Simulation summary

According to HSE06, Sr2CdTeO6 [P21/c] has a calculated band gap Eg of 3.62 eV. Measurements on it find a band gap of 3.8 eV (powder, diffuse reflectance). At the HSE06 level, Ti₄Sr₃BaO₁₂ [I4mm] shows a calculated band gap Eg of 3.34 eV. Experiment gives Ba0.25Sr0.75TiO3 (alloy, Pm-3m) a band gap of 3.4 eV (film, UV-vis spectrophotometry).